Computed values

According to GGA-PBE, Cd substituting for Al in RhCuAl4 (I422) (1 in 16) has a substitution energy of 0.8 eV.
According to PBE+U, a two-dimensional crystal of Cr2O2BrCl (remark: doubtful: it includes the strain energy of another functional's geometry) has an E_mix (reference: CrOBr and CrOCl sheets of the same type) of -2.113 meV/atom.
According to GGA-PBEsol, the (100) surface plane of stishovite (SiO2) (P4_2/mnm) (10.5 Å film) has an E_vac − E_CBM of 4.0 eV. Experimentally, SiO2 (amorphous) has an electron affinity of 0.9 eV (298 K).
At the PBE+D3(BJ) level, a neutral S vacancy (V_S) in Janus PtSSe (27-atom cell) shows an average outward movement of the atoms coordinating the defect site of 0.034 Å and a greatest distance moved by any host atom of 0.137 Å.
According to GGA-PBEsol, the (10-10) surface of RuIr (P-3m1) (9.4 Å film) has a WF of 5.3 eV.
According to PBE+D3(BJ), a two-dimensional crystal of β-InSe (1 layer) has a cleaving energy of 0.3 J m⁻².
At the PET-MAD-S 1.6 (machine-learned potential) level, a (100)-oriented CdZn4STe4 surface (Imm2) (4.3 Å film) shows an E_surf of 0.3 J m⁻².
According to GGA-PBEsol, a neutral N vacancy (3-fold site) in LiGe2N3 (Cmc21) (36-atom cell) has a calculated largest gap near EF of 1.287 eV and a calculated energy of the lowest unoccupied state relative to the highest occupied state of 0.087 eV. Experimentally, undoped LiGe2N3 (Cmc21) has a band gap of 4.16 eV.
According to PET-OMAD-S+D3(BJ) (machine-learned potential), Ga8Te3Se3S2 (Pm) has a volume per atom of 24 Å3/atom.
At the PBE+D3(BJ) level, a two-dimensional crystal of PtSeTe (P3m1) (2 layers) (remark: doubtful) shows a WF of 5.0 eV.
According to PBE+D3(BJ), CdHg3Br8 (Pmm2) has a volume per atom of 33 Å3/atom.
According to GGA-PBEsol, the (11-20) surface of TaNbCN (R3m) (7.8 Å film) has a mean NN distance of 2.092 Å, a film thickness measured between the outermost atomic centers of 6.330 Å and a shortest interatomic contact of 2.055 Å.